First-principles data

At the PBEsol level, tetragonal Cu1 Ge2 Sr1 Zn1 (I4̄m2) (+0.75% (001) biaxial strain) shows a unit-cell parameter a of 4.247 Å, a lattice constant c of 10.42 Å, a density of 6.394 g/cm³, an average distance from each atom to its closest neighbor of 2.661 Å, a shortest Cu nearest-neighbour distance of 2.512 Å and a maximum distance from Cu to its first-shell neighbors of 2.512 Å. At the PBE+D3(BJ) level, trigonal Ca1 I6 Pb2 (P3m1) (+0.75% (0001) biaxial strain) shows a unit-cell parameter a of 4.542 Å, a lattice constant c of 20.83 Å, a density of 5.426 g/cm³, an average distance from each atom to its closest neighbor of 3.205 Å, a shortest I nearest-neighbour distance of 3.141 Å and a maximum distance from I to its first-shell neighbors of 3.236 Å. At the PBEsol level, tetragonal Ge1 Hf1 Zn2 (P4/mmm) shows a unit-cell parameter a of 3.907 Å, a lattice constant c of 4.141 Å, a density of 10.03 g/cm³ and an average distance from each atom to its closest neighbor of 2.763 Å. According to PBEsol, VC (P-6m2) has a unit-cell parameter a of 2.806 Å, a lattice constant c of 2.654 Å, a density of 5.778 g/cm³, an average distance from each atom to its closest neighbor of 2.094 Å, a shortest C nearest-neighbour distance of 2.094 Å and a maximum distance from C to its first-shell neighbors of 2.094 Å. In the lab, VC (cubic, Fm-3m) shows a density of 5.71 g/cm³ (theoretical density). At the PBE+D3(BJ) level, BeGeS3 (R3m) (-1.6% biaxial strain in the (0001) plane) shows a unit-cell parameter a of 3.368 Å, a lattice constant c of 27.64 Å, a density of 3.263 g/cm³, an average distance from each atom to its closest neighbor of 2.217 Å, a shortest S nearest-neighbour distance of 1.944 Å and a maximum distance from S to its first-shell neighbors of 2.400 Å. At the PBE level, wurtzite boron phosphide (ε_[112̄0] = +3%, uniaxial) shows a unit-cell parameter a of 3.213 Å, a lattice constant c of 5.296 Å, a density of 2.883 g/cm³, an average distance from each atom to its closest neighbor of 1.965 Å, a shortest B nearest-neighbour distance of 1.965 Å and a maximum distance from B to its first-shell neighbors of 1.993 Å. In experiments on unstrained BP (sphalerite, F-43m), the density is 2.9 g/cm³ (low-temperature form). At the PBE level, cubic Al1 C1 Mn3 (Pm3̄m) (ferromagnetic) shows a unit-cell parameter a of 3.800 Å, a density of 6.169 g/cm³ and an average distance from each atom to its closest neighbor of 2.057 Å. Experiment gives Al1 C1 Mn3 (perovskite, Pm-3m) a = 3.87 Å (carbon content x about 1 to 1.2). According to PBE, LiCuAg6O4 (C2) (+1% biaxial strain in the (010) plane) has a unit-cell parameter a of 8.632 Å, a unit-cell edge length b of 9.617 Å, a lattice constant c of 5.903 Å, a density of 7.262 g/cm³, an average distance from each atom to its closest neighbor of 2.107 Å and a shortest O nearest-neighbour distance of 2.041 Å. At the PBEsol level, rhombohedral zinc selenide (R3m) (+0.5% (0001) biaxial strain) shows a unit-cell parameter a of 4.004 Å, a lattice constant c of 58.49 Å, a density of 5.311 g/cm³, an average distance from each atom to its closest neighbor of 2.444 Å, a shortest Se nearest-neighbour distance of 2.441 Å and a maximum distance from Se to its first-shell neighbors of 2.449 Å. In the lab, unstrained ZnSe (cubic, F-43m) shows a density of 5.26 g/cm³. At the r2SCAN level, rhombohedral Ag1 Al2 Cu5 (R3̄m) shows a unit-cell parameter a of 4.165 Å, a lattice constant c of 20.60 Å, a density of 7.719 g/cm³ and an average distance from each atom to its closest neighbor of 2.490 Å. According to PBE, YSc2In2N5 (Imm2) (-1% uniaxial strain along [100]) has a unit-cell parameter a of 3.275 Å, a unit-cell edge length b of 4.730 Å, a lattice constant c of 16.46 Å, a density of 6.231 g/cm³, an average distance from each atom to its closest neighbor of 2.292 Å and a shortest In nearest-neighbour distance of 2.307 Å. According to PBE, Si7Ge4Sn3 (Cm) (+3.6% biaxial strain in the (010) plane) has a unit-cell parameter a of 18.54 Å, a unit-cell edge length b of 4.034 Å, a lattice constant c of 10.40 Å, a density of 3.892 g/cm³, an average distance from each atom to its closest neighbor of 2.496 Å and a shortest Sn nearest-neighbour distance of 2.606 Å. At the rev-vdW-DF2 level, tetragonal S2 Sn1 Zn1 (P4mm) shows a unit-cell parameter a of 4.822 Å, a lattice constant c of 3.861 Å, a density of 4.591 g/cm³ and an average distance from each atom to its closest neighbor of 2.510 Å. According to PBE, orthorhombic Nb1 O9 Ru2 Sr3 (Cmmm) (-1% (001) biaxial strain) has a unit-cell parameter a of 5.592 Å, a unit-cell edge length b of 16.80 Å, a lattice constant c of 4.027 Å, a density of 6.163 g/cm³, an average distance from each atom to its closest neighbor of 2.127 Å and a shortest O nearest-neighbour distance of 1.956 Å. According to PBEsol, rhombohedral Cd1 Sn1 Te2 (R3̄m) (P = 3 GPa) has a unit-cell parameter a of 4.295 Å, a lattice constant c of 20.62 Å, a density of 7.351 g/cm³, an average distance from each atom to its closest neighbor of 2.995 Å and an average Cd-site bond length (6 nearest neighbors) of 2.971 Å. According to PBEsol, WMoCo6 (P-6m2) has a unit-cell parameter a of 5.040 Å, a lattice constant c of 4.035 Å, a density of 11.85 g/cm³, an average distance from each atom to its closest neighbor of 2.462 Å, a shortest W nearest-neighbour distance of 2.515 Å and a maximum distance from W to its first-shell neighbors of 2.520 Å. At the PBE level, orthorhombic Au1 Cl3 Cs1 Cu1 (Ama2) (ε_[100] = -1.6%, uniaxial) shows a unit-cell parameter a of 5.838 Å, a unit-cell edge length b of 14.07 Å, a lattice constant c of 9.255 Å, a density of 4.365 g/cm³, an average distance from each atom to its closest neighbor of 2.547 Å and a shortest Cu nearest-neighbour distance of 2.265 Å. According to PBE, rock-salt manganese sulfide (remark: not the ground state) has a unit-cell parameter a of 5.083 Å. In experiments on MnS (Fm-3m), a = 5.224 Å (face-centred cubic). According to PBEsol, PbZnTe2 (P3m1) has a unit-cell parameter a of 4.238 Å, a lattice constant c of 21.32 Å, a density of 7.929 g/cm³ and an average distance from each atom to its closest neighbor of 2.967 Å. At the PBEsol level, cubic K1 La1 Nb1 O6 Ru1 (F4̄3m) (ε_[111] = -1.5%, uniaxial) shows a unit-cell parameter a of 7.876 Å, a density of 6.364 g/cm³, an average distance from each atom to its closest neighbor of 2.120 Å, a shortest Nb nearest-neighbour distance of 1.961 Å, a maximum distance from Nb to its first-shell neighbors of 1.966 Å and a mean strain normal to the load axis of 0.565 %. According to LDA, layered Li₂MnO₃ (+1.5% (001) biaxial strain) has a unit-cell parameter a of 4.905 Å, a unit-cell edge length b of 8.481 Å, a lattice constant c of 4.886 Å, a density of 4.060 g/cm³, an average distance from each atom to its closest neighbor of 1.923 Å and a shortest O nearest-neighbour distance of 1.879 Å. Experiment gives Li2MnO3 (C2/m) a = 4.917, b = 8.507, c = 5.012 Å (6 K, neutron powder diffraction, on the paper's own axes). Experiment gives unstrained Li2MnO3 (monoclinic, C2/m) a density of 3.9 g/cm³. At the PBEsol level, CoPtNi2 (P2/m) shows a unit-cell parameter a of 4.376 Å, a unit-cell edge length b of 2.592 Å, a lattice constant c of 4.390 Å, a density of 13.11 g/cm³, an average distance from each atom to its closest neighbor of 2.542 Å and a cell angle beta (conventional cell) of 109.1 °. At the PBE level, orthorhombic Fe2 Ge1 Si1 Tb3 (Pbcm) shows a unit-cell parameter a of 5.581 Å, a unit-cell edge length b of 7.809 Å and a lattice constant c of 12.67 Å. According to PBE, BiTaC2 (P3m1) has a unit-cell parameter a of 3.638 Å, a lattice constant c of 12.74 Å, a density of 9.416 g/cm³ and an average distance from each atom to its closest neighbor of 2.196 Å. According to PBE+U, monoclinic Fe1 O7 Rb3 Sn2 (C2/c) has a unit-cell parameter a of 9.795 Å, a unit-cell edge length b of 17.79 Å, a lattice constant c of 8.163 Å and a cell angle beta (conventional cell) of 126.8 °. At the PBE level, a 2D sheet of ordered WS₁.₅Se₀.₅ shows a unit-cell parameter a of 3.220 Å, a unit-cell edge length b of 5.571 Å, an average distance from each atom to its closest neighbor of 2.438 Å, a thickness t measured between outermost atomic centres of 3.303 Å, a shortest S nearest-neighbour distance of 2.412 Å and a maximum distance from S to its first-shell neighbors of 2.427 Å. According to PBE+U, tetragonal Cd1 Ge1 Ni2 O5 (P4/nmm) has a unit-cell parameter a of 6.663 Å and a lattice constant c of 4.905 Å. According to PBE+D3(BJ), trigonal Ag1 Cl2 I2 Sb1 (P3m1) has a unit-cell parameter a of 4.301 Å, a lattice constant c of 10.80 Å, a density of 5.319 g/cm³ and an average distance from each atom to its closest neighbor of 2.874 Å. According to PBE, tetragonal Co1 Ni1 Ru2 Si8 (P4mm) (P = 6 GPa) has a unit-cell parameter a of 3.738 Å, a lattice constant c of 11.68 Å, a density of 5.538 g/cm³, an average distance from each atom to its closest neighbor of 2.344 Å, a shortest Si nearest-neighbour distance of 2.277 Å and a maximum distance from Si to its first-shell neighbors of 2.736 Å. At the r2SCAN level, triclinic Ge1 O8 Si2 Ti1 (P1̄) shows a unit-cell parameter a of 4.356 Å, a unit-cell edge length b of 5.145 Å, a lattice constant c of 5.154 Å, a density of 4.784 g/cm³, an average distance from each atom to its closest neighbor of 1.792 Å and a shortest Si nearest-neighbour distance of 1.750 Å. At the PBEsol level, KBiTi2O6 (P4/mmm) (at 10 GPa) shows a unit-cell parameter a of 3.827 Å, a lattice constant c of 7.655 Å, a density of 6.513 g/cm³, an average distance from each atom to its closest neighbor of 2.057 Å, a shortest K nearest-neighbour distance of 2.706 Å and a maximum distance from K to its first-shell neighbors of 2.820 Å. When K0.5Bi0.5TiO3 (alloy, tetragonal, P4mm) at ambient pressure is measured, the density is 5.77 g/cm³ (ceramic, 298 K, X-ray density, powder XRD Rietveld). According to LDA, orthorhombic tantalum pentoxide (Pbam) (-1.2% (010) biaxial strain) has a unit-cell parameter a of 5.571 Å, a unit-cell edge length b of 11.79 Å, a lattice constant c of 3.491 Å, a density of 6.403 g/cm³, an average distance from each atom to its closest neighbor of 1.857 Å and a shortest Ta nearest-neighbour distance of 1.818 Å. In the lab, unstrained Ta2O5 (phase not stated) shows a density of 8.2 g/cm³ (given as specific gravity).